Simulation summary

formula	space group	system	functional	result	experiment
NiCu2Zn	P4/mmm	-0.8% biaxial strain in the (001) plane	PBEsol	cell parameter a 3.513 Å; lattice constant c 3.682 Å; crystal density 9.181 g/cm^3; average nearest-neighbor distance 2.484 Å; shortest Ni–neighbor distance in the first coordination shell 2.484 Å; largest Ni–ligand distance in the first coordination shell 2.544 Å	unstrained NiCu2Zn (P4/mmm): a = 3.635, c = 3.635 Å (diffraction)
AlGa3As4	R3m	under uniaxial strain of -1% in the [1-100] direction	PBEsol	cell parameter a 3.979 Å; lattice constant c 39.29 Å; crystal density 4.924 g/cm^3; average nearest-neighbor distance 2.442 Å; shortest Ga–neighbor distance in the first coordination shell 2.441 Å; largest Ga–ligand distance in the first coordination shell 2.454 Å	-
Ni2CoHfSi4	Pm	under uniaxial strain of +0.8% in the [100] direction	PBE	cell parameter a 5.055 Å; cell parameter along the b axis 3.425 Å; lattice constant c 6.611 Å; crystal density 7.029 g/cm^3; average nearest-neighbor distance 2.352 Å; shortest Hf–neighbor distance in the first coordination shell 2.728 Å	-
Fe2CoNi	Cm	at 10 GPa	PBE	cell parameter a 8.248 Å; cell parameter along the b axis 2.466 Å; lattice constant c 4.312 Å; crystal density 8.804 g/cm^3; average nearest-neighbor distance 2.445 Å; shortest Ni–neighbor distance in the first coordination shell 2.456 Å	-
PtWTi2Si4	Pm	P = 4 GPa	PBEsol	cell parameter a 4.724 Å; cell parameter along the b axis 3.620 Å; lattice constant c 6.768 Å; crystal density 8.522 g/cm^3; average nearest-neighbor distance 2.457 Å; average distance from the W site to its 11 nearest neighbors 2.731 Å	-
RhRu2	Cmcm	under biaxial strain of -1% in the (100) plane	r2SCAN	cell parameter a 8.176 Å; cell parameter along the b axis 4.641 Å; lattice constant c 4.244 Å; crystal density 12.58 g/cm^3; average nearest-neighbor distance 2.629 Å; shortest Rh–neighbor distance in the first coordination shell 2.637 Å	-
Ga2InScO6	P3m1	P = 2 GPa	PBEsol	cell parameter a 3.304 Å; lattice constant c 12.10 Å; crystal density 5.736 g/cm^3; average nearest-neighbor distance 2.007 Å; shortest In–neighbor distance in the first coordination shell 2.182 Å; largest In–ligand distance in the first coordination shell 2.192 Å	-
Ti2PbSrO6	P4/mmm	-	PBE	cell parameter a 3.951 Å; lattice constant c 7.910 Å; crystal density 6.541 g/cm^3; average nearest-neighbor distance 2.134 Å; shortest Pb–neighbor distance in the first coordination shell 2.794 Å; largest Pb–ligand distance in the first coordination shell 2.825 Å	-
Ga3NO3	P63/m	-	PBEsol	cell parameter a 8.242 Å; lattice constant c 3.109 Å; crystal density 4.924 g/cm^3; average nearest-neighbor distance 1.854 Å; shortest Ga–neighbor distance in the first coordination shell 1.828 Å; largest Ga–ligand distance in the first coordination shell 1.891 Å	-
Li2AuBi	F-43m	-	r2SCAN	cell parameter a 6.742 Å; crystal density 9.100 g/cm^3; average nearest-neighbor distance 2.919 Å	a = 6.65 Å (fcc, 16 atoms per cell, sample contained a second phase, X-ray diffraction)
Mn12Ho2Sb3P4	P-6	-	PBE	cell parameter a 9.967 Å; lattice constant c 3.606 Å	-
FeCo2Cs5O6	I-42d	-	PBE+U	cell parameter a 8.519 Å; lattice constant c 18.26 Å	-
AlBP2	P3m1	under biaxial strain of -1% in the (0001) plane	r2SCAN	cell parameter a 3.473 Å; lattice constant c 17.99 Å; crystal density 2.644 g/cm^3; average nearest-neighbor distance 2.093 Å; shortest B–neighbor distance in the first coordination shell 1.980 Å; largest B–ligand distance in the first coordination shell 2.103 Å	-
RhMnNaF6	P42nm	-	PBE+U	cell parameter a 4.963 Å; lattice constant c 9.902 Å	-
Sr6CN2Se	P4/mmm	-	PBEsol	cell parameter a 4.971 Å; lattice constant c 10.05 Å; crystal density 4.312 g/cm^3; average nearest-neighbor distance 2.686 Å	-
W3MoS8	P-6m2	-	PBE+D3(BJ)	cell parameter a 3.152 Å; lattice constant c 24.23 Å; crystal density 7.198 g/cm^3; average nearest-neighbor distance 2.405 Å	-
stannite Cu2CdGeSe4	I-42m	-3.6% biaxial strain in the (001) plane	r2SCAN	cell parameter a 5.568 Å; lattice constant c 11.62 Å; crystal density 5.790 g/cm^3; average nearest-neighbor distance 2.421 Å; shortest Ge–neighbor distance in the first coordination shell 2.397 Å; largest Ge–ligand distance in the first coordination shell 2.397 Å	unstrained Cu2CdGeSe4 (stannite, I-42m): density = 5.707 g/cm³ (300 K, X-ray); unstrained Cu2CdGeSe4 (α, stannite type, I-42m): a = 5.747 Å
NaCrSi3O8	Pc	-	PBE+U	cell parameter a 8.206 Å; cell parameter along the b axis 4.995 Å; lattice constant c 11.66 Å; β angle of the conventional unit cell 131.8 °	-
antifluorite Rb2S	-	P = 3 GPa	PBEsol	cell parameter a 7.359 Å; crystal density 3.384 g/cm^3; average nearest-neighbor distance 3.186 Å; shortest S–neighbor distance in the first coordination shell 3.186 Å; largest S–ligand distance in the first coordination shell 3.186 Å; relative change in volume ΔV/V0 -11.98 %	Rb2S (antifluorite, Fm-3m) at ambient pressure: a = 7.65 Å; Rb2S (cubic, Fm-3m) at ambient pressure: density = 2.91 g/cm³ (298 K)
Pt2Te3	R-3m	under uniaxial strain of +2.4% in the [0001] direction	PBE+D3(BJ)	cell parameter a 3.998 Å; lattice constant c 51.16 Å; crystal density 10.87 g/cm^3; average nearest-neighbor distance 2.663 Å; shortest Pt–neighbor distance in the first coordination shell 2.618 Å; largest Pt–ligand distance in the first coordination shell 2.734 Å	unstrained Pt2Te3 (R-3m): a = 4.003, c = 50.89 Å (diffraction)
HfZrGeN	R3m	under uniaxial strain of -3% in the [0001] direction	PBEsol	cell parameter a 3.281 Å; lattice constant c 19.57 Å; crystal density 9.731 g/cm^3; average nearest-neighbor distance 2.370 Å; shortest N–neighbor distance in the first coordination shell 2.208 Å; largest N–ligand distance in the first coordination shell 2.274 Å	-
Gd3Cu8Al	P63/mmc	-	PBE+U	cell parameter a 5.278 Å; lattice constant c 16.78 Å	-
NbTaAl2S8	C2	under biaxial strain of -3% in the (001) plane	PBEsol	cell parameter a 7.476 Å; cell parameter along the b axis 9.638 Å; lattice constant c 7.909 Å; crystal density 3.405 g/cm^3; average nearest-neighbor distance 2.261 Å; shortest Nb–neighbor distance in the first coordination shell 2.271 Å	-
β-BiI	C2/m	+1% uniaxial strain along [100]	PBE+D3(BJ)	cell parameter a 14.61 Å; cell parameter along the b axis 4.362 Å; lattice constant c 10.56 Å; crystal density 7.013 g/cm^3; average nearest-neighbor distance 3.088 Å; shortest Bi–neighbor distance in the first coordination shell 3.037 Å	BiI (C2/m): a = 14.386, b = 4.43, c = 10.493 Å (on the paper's own axes)
Zn2Hg2CdTe5	Imm2	under uniaxial strain of +0.75% in the [100] direction	PBEsol	cell parameter a 4.503 Å; cell parameter along the b axis 4.473 Å; lattice constant c 31.55 Å; crystal density 6.700 g/cm^3; average nearest-neighbor distance 2.727 Å; shortest Zn–neighbor distance in the first coordination shell 2.655 Å	-
Sn2Cu3Ni3	Amm2	-	PBEsol	cell parameter a 4.246 Å; cell parameter along the b axis 5.354 Å; lattice constant c 9.192 Å; crystal density 9.603 g/cm^3; average nearest-neighbor distance 2.542 Å; shortest Cu–neighbor distance in the first coordination shell 2.472 Å	-
CrNb2Hf2N5	R3m	-	PBEsol	cell parameter a 3.110 Å; lattice constant c 37.27 Å; crystal density 10.61 g/cm^3; average nearest-neighbor distance 2.165 Å; shortest Hf–neighbor distance in the first coordination shell 2.190 Å; largest Hf–ligand distance in the first coordination shell 2.208 Å	-
CsCl-type LiAu	Pm-3m	-	PBE	cell parameter a 3.127 Å; crystal density 11.08 g/cm^3; average nearest-neighbor distance 2.708 Å	-
WMo3Te8	P-6m2	+2% uniaxial strain along [0001]	rev-vdW-DF2	cell parameter a 3.530 Å; lattice constant c 28.71 Å; crystal density 7.999 g/cm^3; average nearest-neighbor distance 2.734 Å; shortest Mo–neighbor distance in the first coordination shell 2.732 Å; largest Mo–ligand distance in the first coordination shell 2.733 Å	-
MoCrB8	C2/m	+1.6% uniaxial strain along [010]	PBEsol	cell parameter a 7.409 Å; cell parameter along the b axis 2.935 Å; lattice constant c 7.387 Å; crystal density 4.901 g/cm^3; average nearest-neighbor distance 1.827 Å; shortest B–neighbor distance in the first coordination shell 1.742 Å	-
Fe11AgO17	Cm	-	PBE+U	cell parameter a 10.45 Å; cell parameter along the b axis 6.012 Å; lattice constant c 12.25 Å; β angle of the conventional unit cell 105.1 °	-
Mo3NbTaTi	Cmm2	-	LDA	cell parameter a 3.168 Å; cell parameter along the b axis 4.533 Å; lattice constant c 13.13 Å; crystal density 10.74 g/cm^3; average nearest-neighbor distance 2.686 Å	-